{"compound": "Co2 Fe9 Mo3", "space_group": "#38", "system": "at 5 GPa", "method": "PET-OMat-S (machine-learned potential)", "atomic volume [A^3/atom]": 12}
{"compound": "Bi1 Ga1 Ni2 O6", "space_group": "#146", "system": "-2.4% (11-20) biaxial strain", "method": "DFT-r2SCAN", "atomic volume [A^3/atom]": 10}
{"compound": "Al1 Co2 Ni1", "space_group": "#123", "method": "MACE-MPA-0 (machine-learned potential)", "atomic volume [A^3/atom]": 11}
{"compound": "Cd2 Se3 Te1 Zn2", "space_group": "#5", "system": "+1% (001) biaxial strain", "method": "DFT-r2SCAN", "atomic volume [A^3/atom]": 27}
{"compound": "SnGeSe2", "space_group": "R-3m", "method": "PET-OMat-S (machine-learned potential)", "atomic volume [A^3/atom]": 25}
{"compound": "Ca2 O6 Rh1 Zn1", "space_group": "#12", "system": "at 2.5 GPa", "method": "DFT-PBEsol", "atomic volume [A^3/atom]": 11}
{"compound": "Al5 As1 Ga3 P7", "space_group": "#160", "system": "+1.5% (0001) biaxial strain", "method": "MACE-MPA-0 (machine-learned potential)", "atomic volume [A^3/atom]": 22}
{"compound": "Mn3Ge", "space_group": "P63/mmc", "system": "at 8 GPa", "method": "SOGGA", "atomic volume [A^3/atom]": 11}
{"compound": "COSe", "space_group": "R3m", "method": "HSE06+D3", "atomic volume [A^3/atom]": 26}
{"compound": "BaFe2Ga5", "space_group": "Immm", "method": "SevenNet-0 (machine-learned potential)", "atomic volume [A^3/atom]": 19}
{"compound": "Hf2 S6 Sn1", "space_group": "#164", "method": "r²SCAN+rVV10", "atomic volume [A^3/atom]": 23}
{"compound": "C1 Cl3 F3 Si1", "space_group": "#12", "method": "r²SCAN+D3(BJ)", "atomic volume [A^3/atom]": 21, "experiment": "volume = 21.24 Å³/atom (diffraction)"}
{"compound": "Au1 Sb1 Se1", "space_group": "#12", "system": "at 6 GPa", "method": "BEEF-vdW", "atomic volume [A^3/atom]": 24}
{"compound": "K2 S1 Se3 Sr1 Zn2", "space_group": "#1", "method": "DFT-PBEsol", "remark": "doubtful: it relaxed to a cell whose proportions differ from the given one's by over 8%", "atomic volume [A^3/atom]": 27}
{"compound": "Ge2 Pu1", "space_group": "#15", "system": "uniaxially strained by +0.75% along [001]", "method": "MACE-MPA-0 (machine-learned potential)", "atomic volume [A^3/atom]": 22, "experiment": "unstrained Ge2 Pu1 (I41/amd): volume = 19.36 Å³/atom (diffraction)"}
{"compound": "wolframite-type gallium orthotantalate", "method": "DFT-HSE06", "atomic volume [A^3/atom]": 11}
{"compound": "As3 Ga6 P2 Sb1", "space_group": "#8", "system": "uniaxially strained by +3% along [001]", "method": "DFT-PBEsol", "atomic volume [A^3/atom]": 23}
{"compound": "Cd1 Hg2 S5 Zn2", "space_group": "#160", "system": "at 2 GPa", "method": "DFT-PBEsol", "atomic volume [A^3/atom]": 22}
{"compound": "Ni4 Ti3 V1", "space_group": "#123", "method": "DFT-PBEsol", "atomic volume [A^3/atom]": 13}
{"compound": "Ba2 F12 Hf1 Zr1", "space_group": "#21", "system": "+1.5% (100) biaxial strain", "method": "DFT-PBEsol", "atomic volume [A^3/atom]": 15}
{"compound": "Bi1 In3 Te2", "space_group": "#139", "method": "AM05", "atomic volume [A^3/atom]": 30}
{"compound": "hafnium titanate (HfTiO4)", "space_group": "#119", "method": "DFT-PBEsol", "remark": "doubtful: two programs disagree under PBEsol", "atomic volume [A^3/atom]": 13}
{"compound": "Al1 As1 In1 P1", "space_group": "#156", "method": "DFT-HSE06", "atomic volume [A^3/atom]": 24}
{"compound": "Mo1 Ru2 Ti1", "space_group": "#123", "method": "PET-MAD-S 1.6 (machine-learned potential)", "atomic volume [A^3/atom]": 15}
{"compound": "strontium difluoride (SrF2)", "space_group": "#129", "method": "DFT-HSE06", "atomic volume [A^3/atom]": 15, "experiment": "SrF2 (Fm-3m): volume = 16.26 Å³/atom (diffraction)"}
{"compound": "Cd1 Li1 Yb1", "space_group": "#187", "system": "uniaxially strained by -3% along [11-20]", "method": "DFT-r2SCAN", "atomic volume [A^3/atom]": 25}
{"compound": "Cd2HgO3", "space_group": "C2/m", "method": "DFT-r2SCAN", "atomic volume [A^3/atom]": 14}
{"compound": "Au2 In2 Ni1 Pd3", "space_group": "#38", "method": "DFT-PBEsol", "atomic volume [A^3/atom]": 16}
{"compound": "Co6 Ni1 Ta2 V2", "space_group": "#156", "system": "-3% (0001) biaxial strain", "method": "r²SCAN+rVV10", "atomic volume [A^3/atom]": 12}
{"compound": "Li1 Ni4 Sc1", "space_group": "#216", "method": "DFT-r2SCAN", "atomic volume [A^3/atom]": 13}
{"compound": "C14H10", "space_group": "#4", "method": "optB88-vdW", "atomic volume [A^3/atom]": 9, "experiment": "volume = 10.09 Å³/atom (diffraction)"}
{"compound": "Cd1 Mg1 Se1 Te1", "space_group": "#160", "method": "PET-OMat-S+D3(BJ) (machine-learned potential)", "atomic volume [A^3/atom]": 30}